{"compound": "HfZr2Nb2N5", "space_group": "Cm", "system": "-1.5% uniaxial strain along [010]", "method": "DFT-PBEsol", "a [Å]": 10.56, "length of lattice vector b [Å]": 3.109, "lattice parameter c [Å]": 7.832, "crystal density [g/cc]": 9.204, "avg. NN distance rNN [Å]": 2.190, "shortest Hf–neighbor distance in the first coordination shell [Å]": 2.155}
{"compound": "CaO6SrTiZr", "space_group": "I-4", "method": "DFT (LDA)", "a [Å]": 5.477, "lattice parameter c [Å]": 7.987, "crystal density [g/cc]": 5.029, "avg. NN distance rNN [Å]": 2.056, "shortest Ti–neighbor distance in the first coordination shell [Å]": 1.938, "longest center-to-vertex distance in the Ti coordination polyhedron [Å]": 1.940}
{"compound": "CaO6PbTiZr", "space_group": "Pm", "system": "biaxial ε∥ = +2%, (010) plane", "method": "DFT-PBEsol", "a [Å]": 4.423, "length of lattice vector b [Å]": 3.857, "lattice parameter c [Å]": 8.009, "crystal density [g/cc]": 5.863, "avg. NN distance rNN [Å]": 2.010, "shortest Ti–neighbor distance in the first coordination shell [Å]": 1.753}
{"compound": "SSe5Sn3", "system": "2D sheet", "method": "DFT-PBE", "a [Å]": 6.640, "avg. NN distance rNN [Å]": 2.682, "thickness between the outermost atoms [Å]": 3.204, "shortest Se–neighbor distance in the first coordination shell [Å]": 2.725, "longest center-to-vertex distance in the Se coordination polyhedron [Å]": 2.745}
{"compound": "ScGe2SbTe5", "space_group": "P3m1", "system": "+2.4% biaxial strain in the (0001) plane", "method": "rev-vdW-DF2", "a [Å]": 4.315, "lattice parameter c [Å]": 16.73, "crystal density [g/cc]": 5.847, "avg. NN distance rNN [Å]": 2.957, "shortest Ge–neighbor distance in the first coordination shell [Å]": 2.937, "longest center-to-vertex distance in the Ge coordination polyhedron [Å]": 3.132}
{"compound": "Co9Cu5", "space_group": "P3m1", "system": "-2.4% biaxial strain in the (0001) plane", "method": "DFT-PBEsol", "a [Å]": 2.407, "lattice parameter c [Å]": 28.95, "crystal density [g/cc]": 9.697, "avg. NN distance rNN [Å]": 2.404, "shortest Cu–neighbor distance in the first coordination shell [Å]": 2.407, "longest center-to-vertex distance in the Cu coordination polyhedron [Å]": 2.544}
{"compound": "L12 ScGa3", "space_group": "Pm-3m", "method": "DFT-PBE", "a [Å]": 4.122, "crystal density [g/cc]": 6.027, "avg. NN distance rNN [Å]": 2.914, "lab value": "a = 4.092 Å (cubic AuCu3-type, powder X-ray diffraction)"}
{"compound": "HfMoS6Sn", "system": "2D sheet", "method": "DFT-PBEsol", "a [Å]": 6.233, "avg. NN distance rNN [Å]": 2.450, "thickness between the outermost atoms [Å]": 2.832}
{"compound": "D019 YAl3", "space_group": "P63/mmc", "system": "-1.2% biaxial strain in the (0001) plane", "method": "DFT-PBEsol", "a [Å]": 6.156, "lattice parameter c [Å]": 4.592, "crystal density [g/cc]": 3.743, "avg. NN distance rNN [Å]": 2.818, "shortest Al–neighbor distance in the first coordination shell [Å]": 2.750, "longest center-to-vertex distance in the Al coordination polyhedron [Å]": 3.406, "lab value": "unstrained YAl3 (P63/mmc): a = 6.276, c = 4.582 Å; unstrained YAl3 (phase not stated): density = 3.613 g/cm³ (X-ray density)"}
{"compound": "K3Nb2O9Ta", "space_group": "Cmmm", "system": "uniaxial strain ε = +0.5% along [010]", "method": "DFT-PBEsol", "a [Å]": 5.627, "length of lattice vector b [Å]": 17.00, "lattice parameter c [Å]": 3.986, "crystal density [g/cc]": 5.470, "avg. NN distance rNN [Å]": 2.158, "shortest Nb–neighbor distance in the first coordination shell [Å]": 1.993}
{"compound": "Ni20B6Sn3", "space_group": "Fm-3m", "system": "-3% uniaxial strain along [111]", "method": "DFT-r2SCAN", "a [Å]": 10.55, "crystal density [g/cc]": 9.025, "avg. NN distance rNN [Å]": 2.111, "shortest Ni–neighbor distance in the first coordination shell [Å]": 2.024, "longest center-to-vertex distance in the Ni coordination polyhedron [Å]": 2.141, "mean transverse normal strain [%]": 1.020, "lab value": "unstrained Ni20B6Sn3 (Fm-3m): a = 10.598 Å (diffraction)"}
{"compound": "GaAlP2", "space_group": "R3m", "system": "at 0.5 GPa", "method": "DFT-PBE", "a [Å]": 3.886, "lattice parameter c [Å]": 19.03, "crystal density [g/cc]": 3.175, "avg. NN distance rNN [Å]": 2.378, "mean distance between the phosphorus site and the 4 closest atoms [Å]": 2.379}
{"compound": "Au4CeSi2", "space_group": "Cmmm", "system": "biaxial ε∥ = +1.5%, (100) plane", "method": "DFT-PBE", "a [Å]": 4.311, "length of lattice vector b [Å]": 14.18, "lattice parameter c [Å]": 4.435, "crystal density [g/cc]": 12.06, "avg. NN distance rNN [Å]": 2.591, "shortest Si–neighbor distance in the first coordination shell [Å]": 2.363}
{"compound": "Mn3Sn2V3", "space_group": "Amm2", "system": "biaxial ε∥ = -1.6%, (001) plane", "method": "DFT-PBEsol", "a [Å]": 4.285, "length of lattice vector b [Å]": 5.441, "lattice parameter c [Å]": 9.570, "crystal density [g/cc]": 8.263, "avg. NN distance rNN [Å]": 2.455, "shortest Mn–neighbor distance in the first coordination shell [Å]": 2.343}
{"compound": "O2TeV2", "space_group": "I41md", "system": "external pressure of 5 GPa", "method": "DFT-PBEsol", "a [Å]": 5.513, "lattice parameter c [Å]": 8.910, "crystal density [g/cc]": 6.414, "avg. NN distance rNN [Å]": 2.012, "shortest Te–neighbor distance in the first coordination shell [Å]": 2.620, "longest center-to-vertex distance in the Te coordination polyhedron [Å]": 2.620}
{"compound": "Al3CrFe2", "space_group": "R32", "method": "DFT-PBE", "a [Å]": 4.662, "lattice parameter c [Å]": 24.63}
{"compound": "TaGeSi", "space_group": "P3212", "system": "-1% biaxial strain in the (11-20) plane", "method": "DFT-PBEsol", "a [Å]": 4.823, "lattice parameter c [Å]": 6.579, "crystal density [g/cc]": 10.51, "avg. NN distance rNN [Å]": 2.587, "shortest Ta–neighbor distance in the first coordination shell [Å]": 2.606, "longest center-to-vertex distance in the Ta coordination polyhedron [Å]": 2.863}
{"compound": "Ba2FeMoSe6", "space_group": "I4/m", "system": "external pressure of 4.5 GPa", "method": "DFT-PBEsol", "remark": "doubtful", "a [Å]": 6.372, "lattice parameter c [Å]": 11.26, "crystal density [g/cc]": 6.544, "avg. NN distance rNN [Å]": 2.571, "shortest Se–neighbor distance in the first coordination shell [Å]": 2.318, "longest center-to-vertex distance in the Se coordination polyhedron [Å]": 2.661}
{"compound": "GeN4Si2", "space_group": "Pm", "method": "DFT (LDA)", "a [Å]": 7.729, "length of lattice vector b [Å]": 2.958, "lattice parameter c [Å]": 7.741, "crystal density [g/cc]": 3.996, "avg. NN distance rNN [Å]": 1.749, "conventional unit-cell parameter β [°]": 119.8}
{"compound": "ilmenite NiO3Ti", "space_group": "R-3", "method": "DFT-PBE", "a [Å]": 5.066, "lattice parameter c [Å]": 13.82, "crystal density [g/cc]": 5.013, "avg. NN distance rNN [Å]": 1.918, "shortest O–neighbor distance in the first coordination shell [Å]": 1.884, "longest center-to-vertex distance in the O coordination polyhedron [Å]": 2.122, "lab value": "a = 5.032, c = 13.792 Å (diffraction), density = 5 g/cm³ (hexagonal, 298 K)"}
{"compound": "WNbS3Te", "space_group": "P3m1", "system": "+0.8% biaxial strain in the (0001) plane", "method": "PBE+D3(BJ)", "a [Å]": 3.256, "lattice parameter c [Å]": 12.69, "crystal density [g/cc]": 7.136, "avg. NN distance rNN [Å]": 2.497, "shortest W–neighbor distance in the first coordination shell [Å]": 2.430, "longest center-to-vertex distance in the W coordination polyhedron [Å]": 2.430}
{"compound": "HfMoNa2O6", "space_group": "R3", "method": "DFT-PBEsol", "a [Å]": 5.503, "lattice parameter c [Å]": 13.62, "crystal density [g/cc]": 5.806, "avg. NN distance rNN [Å]": 2.018}
{"compound": "W2Mo2SeTe7", "space_group": "Pm", "method": "r²SCAN+rVV10", "a [Å]": 6.228, "length of lattice vector b [Å]": 3.472, "lattice parameter c [Å]": 14.16, "crystal density [g/cc]": 8.306, "avg. NN distance rNN [Å]": 2.715, "conventional unit-cell parameter β [°]": 91.33}
{"compound": "AgTe3", "space_group": "Im-3m", "system": "uniaxial strain ε = -1.5% along [111]", "method": "DFT-PBE", "a [Å]": 6.139, "crystal density [g/cc]": 7.045, "avg. NN distance rNN [Å]": 3.070, "shortest Ag–neighbor distance in the first coordination shell [Å]": 3.070, "longest center-to-vertex distance in the Ag coordination polyhedron [Å]": 3.070, "mean transverse normal strain [%]": 0.581}